We ran r2SCAN on Cd6Se5Te (space group Cm) (+1.5% equibiaxial strain in (010)) and found that its average volume per atom is 30.3 A^3/atom.
When unstrained H2O (R-3) is measured, the volume is 8.32 Å³/atom (diffraction). When H2O (space group P4_2nm) (+1.2% [001] uniaxial strain) is calculated with rev-vdW-DF2, the average volume per atom is 6.1 A^3/atom.
When Ag2MgGeS4 (space group Fmm2) is calculated with MACE-MPA-0+D3(BJ) (machine-learned potential), the average volume per atom is 22.1 A^3/atom.
We ran PBEsol on ordered Sn0.5Ge0.25Si0.25 (space group R3m) (-1% [0001] uniaxial strain) and found that its average volume per atom is 28.9 A^3/atom.
When Ti3WSi8 (space group Amm2) (+1% [100] uniaxial strain) is calculated with PET-OMAD-S (machine-learned potential), the average volume per atom is 13.9 A^3/atom.
We ran PET-MAD-S 1.6 (machine-learned potential) on Ir2AgCuAl12 (space group P3m1) (at 20 GPa) and found that its average volume per atom is 13.9 A^3/atom.
We ran PBE+D4 on ordered In0.5Ga0.5Se0.5Te0.5 (space group R3m) (+1% equibiaxial strain in (0001)) and found that its average volume per atom is 29.8 A^3/atom.
We ran r2SCAN on HfSnSi2O8 (space group Immm) and found that its average volume per atom is 10.0 A^3/atom.
We ran PBE on ordered SnS0.5Se0.5 (space group R-3m) and found that its average volume per atom is 26.7 A^3/atom.
Measurements on HfO2 (P21/c) find a volume of 11.53 Å³/atom (diffraction). We ran PBE on HfO2 (space group P4_2/nmc) and found that its average volume per atom is 11.3 A^3/atom.
Experiment gives Ag (Fm-3m) a volume of 17.06 Å³/atom (diffraction). When face-centered cubic Ag is calculated with r2SCAN, the average volume per atom is 17.3 A^3/atom.
When ordered TiNiGe0.5Si1.5 (space group Pm) is calculated with PBE, the average volume per atom is 14.1 A^3/atom.
We ran MACE-MPA-0 (machine-learned potential) on HfTaNbC3 (space group P3m1) and found that its average volume per atom is 11.6 A^3/atom.
We ran MACE-MPA-0 (machine-learned potential) on Fe3Ni5 (space group Pm) and found that its average volume per atom is 11.3 A^3/atom.
When Li8PbO6 (R-3) is measured, the volume is 9.24 Å³/atom (diffraction). We ran SevenNet-0+D3(BJ) (machine-learned potential) on Li8PbO6 (space group R-3) and found that its average volume per atom is 9.0 A^3/atom.
When Sc2GaY2N5 (space group I4/mmm) (-0.5% uniaxial strain along [100]) is calculated with PBEsol, the average volume per atom is 12.3 A^3/atom.
When Ge6SSe3Te2 (space group C2/m) (4.5 GPa) is calculated with PBEsol, the average volume per atom is 21.1 A^3/atom.
When Li2TaAsO6 (space group P4/m) is calculated with PET-OMat-S (machine-learned potential), the average volume per atom is 10.5 A^3/atom.
We ran PET-OMat-S (machine-learned potential) on CuAu-ordered Ga0.5Al0.5N and found that its average volume per atom is 11.2 A^3/atom.
When HfN (Fm-3m) is measured, the volume is 11.53 Å³/atom (diffraction). When rock-salt HfN (space group Fm-3m) is calculated with PBE, the average volume per atom is 11.6 A^3/atom.
We ran LDA on CuW (space group P4/mmm) and found that its average volume per atom is 13.2 A^3/atom.
We ran PBE on MnFeC2O6 (space group R-3) and found that its average volume per atom is 10.2 A^3/atom.
In the lab, TiRu (Pm-3m) at ambient pressure shows a volume of 14.42 Å³/atom (diffraction). We ran r2SCAN on B2 TiRu (5 GPa) and found that its average volume per atom is 14.2 A^3/atom.
When Ta2VC3 (space group I4/mmm) (+0.75% equibiaxial strain in (001)) is calculated with PBEsol, the average volume per atom is 10.5 A^3/atom.
When NiCu3 (space group R-3m) (+2% equibiaxial strain in (0001)) is calculated with PBEsol, the average volume per atom is 11.3 A^3/atom.
In experiments on unstrained AgAl (R-3m), the volume is 17.18 Å³/atom (diffraction). When AgAl (space group P-6m2) (+1.6% biaxial strain in the (0001) plane) is calculated with LDA, the average volume per atom is 16.0 A^3/atom.
When AlB3N4 (space group Imm2) is calculated with GFN1-xTB (tight binding) (remark: doubtful: it relaxed to a cell whose proportions differ from the given one's by over 8%), the average volume per atom is 11.5 A^3/atom.
We ran PBEsol on PdPt3Ge4 (space group Pm) and found that its average volume per atom is 16.1 A^3/atom.
We ran PET-OMat-S (machine-learned potential) on ordered Hf0.5Ti0.5B (space group Pmc2_1) (-3% equibiaxial strain in (001)) and found that its average volume per atom is 11.3 A^3/atom.
We ran WC on BaHg2As2 (space group I4/mmm) (-1.2% [110] uniaxial strain) and found that its average volume per atom is 24.9 A^3/atom.
When CrCS (space group Pmn2_1) (+1.6% equibiaxial strain in (001)) is calculated with LDA, the average volume per atom is 10.8 A^3/atom.
When Sr3Ni2O5 (space group Immm) (+1.2% equibiaxial strain in (100)) is calculated with vdW-DF2, the average volume per atom is 15.1 A^3/atom.